Computed values

At the r2SCAN+U level, orthorhombic (VO)$_2$P$_2$O$_7$ (#60) shows a theoretical minimum vertical gap between the valence and conduction bands of 2.01 eV. According to r2SCAN+U, monoclinic CuNiF$_4$ (#14) has a theoretical minimum vertical gap between the valence and conduction bands of 1.38 eV. At the r2SCAN+U level, rhombohedral FeScF$_6$ (#148) shows a theoretical minimum vertical gap between the valence and conduction bands of 4.24 eV. In experiments on HgIn2Te4 (I-4), the band gap is 0.86 eV and the band gap is 0.86 eV (defect chalcopyrite, 298 K, structure assignment uncertain). At the r2SCAN+rVV10 level, defect chalcopyrite HgIn$_2$Te$_4$ shows a theoretical minimum vertical gap between the valence and conduction bands of 0.96 eV and a theoretical band gap with SOC of 0.70 eV.